DFT results

We ran PBEsol on O4 Pt1 Zr1 (space group I41md) (remark: without LO-TO splitting) and found that its top zone-centre optical mode is 753 cm^-1.

When Ga1 S8 Sn4 (space group F-43m) is calculated with PET-OMat-S (machine-learned potential) (remark: without LO-TO splitting), the top zone-centre optical mode is 284 cm^-1.

When Co1 Cu6 (space group R-3m) is calculated with EAM (force field) (remark: without LO-TO splitting), the top zone-centre optical mode is 283 cm^-1.

When In1 Lu2 Pt2 (space group P4/mbm) is calculated with r2SCAN (remark: without LO-TO splitting), the top zone-centre optical mode is 146 cm^-1.

When Au2 Bi1 Cu1 (space group P4/mmm) is calculated with PET-MAD-S 1.6 (machine-learned potential) (remark: without LO-TO splitting), the top zone-centre optical mode is 149 cm^-1.

When H6 Mn1 Na1 Tl1 (space group F-43m) is calculated with WC (remark: not the ground state; without LO-TO splitting), the top zone-centre optical mode is 1679 cm^-1.

When GeCSn6 (space group Cmm2) is calculated with PET-MAD-S 1.6 (machine-learned potential) (remark: without LO-TO splitting), the top zone-centre optical mode is 533 cm^-1.

We ran SevenNet-0 (machine-learned potential) on B2 K1 O6 Sb1 (space group R-3) (remark: without LO-TO splitting) and found that its top zone-centre optical mode is 1159 cm^-1.

When Al2 Ga1 Lu1 O6 (space group P4/mmm) is calculated with SevenNet-l3i5 (machine-learned potential) (remark: without LO-TO splitting), the top zone-centre optical mode is 881 cm^-1.

We ran SevenNet-0 (machine-learned potential) on Pb1 Sn1 Ti4 (space group P-6m2) (remark: without LO-TO splitting) and found that its top zone-centre optical mode is 213 cm^-1.

When Au2 In1 La4 Rh1 (space group R-3m) is calculated with MACE-MPA-0 (machine-learned potential) (remark: without LO-TO splitting), the top zone-centre optical mode is 105 cm^-1.

When Hf1 Nb1 Se1 Te3 (space group Pm) is calculated with rVV10 (remark: without LO-TO splitting), the top zone-centre optical mode is 219 cm^-1.

We ran r2SCAN+D3(BJ) on CIN (space group Pmmn) (remark: without LO-TO splitting) and found that its top zone-centre optical mode is 2221 cm^-1. When CIN (R3m) is measured, the highest zone-centre phonon is 2172 cm⁻¹ (78 K, Raman).

When Au2Pt7 (space group P-31m) is calculated with PBEsol (remark: without LO-TO splitting), the top zone-centre optical mode is 165 cm^-1.

When NiAlSn (space group F-43m) is calculated with PBEsol (remark: without LO-TO splitting), the top zone-centre optical mode is 248 cm^-1.

We ran PET-MAD-S 1.6 (machine-learned potential) on Ga2 La1 Pd1 (space group Cmcm) (remark: without LO-TO splitting) and found that its top zone-centre optical mode is 195 cm^-1.

We ran PET-MAD-S 1.6+D3(BJ) (machine-learned potential) on carbon diselenide (space group P42/mnm) (at 2 GPa) (remark: without LO-TO splitting) and found that its top zone-centre optical mode is 1306 cm^-1.

We ran PBEsol on Br1 Cl3 Ga1 Li1 (space group P1) (remark: without LO-TO splitting) and found that its top zone-centre optical mode is 361 cm^-1.

When Ba1 Mg2 O7 Si2 (space group C2/c) (uniaxial strain ε = -2% along [100]) is calculated with r2SCAN (remark: without LO-TO splitting), the top zone-centre optical mode is 1044 cm^-1.

We ran SevenNet-l3i5 (machine-learned potential) on Ba1 Cu2 Ge1 (space group P63/mmc) (remark: without LO-TO splitting) and found that its top zone-centre optical mode is 197 cm^-1.

We ran MACE-MPA-0 (machine-learned potential) on Co2 Cr1 Ni9 (space group P4/mmm) (remark: without LO-TO splitting) and found that its top zone-centre optical mode is 260 cm^-1.

When Al3 As4 In2 P1 (space group Imm2) ((001) biaxial strain, ε = +2%) is calculated with PBEsol (remark: without LO-TO splitting), the top zone-centre optical mode is 379 cm^-1.

We ran EAM (force field) on Cu3Ag (space group P63/mmc) (remark: without LO-TO splitting) and found that its top zone-centre optical mode is 227 cm^-1.

We ran PBEsol on Fe4 W1 (space group I4/m) (remark: doubtful; without LO-TO splitting) and found that its top zone-centre optical mode is 306 cm^-1.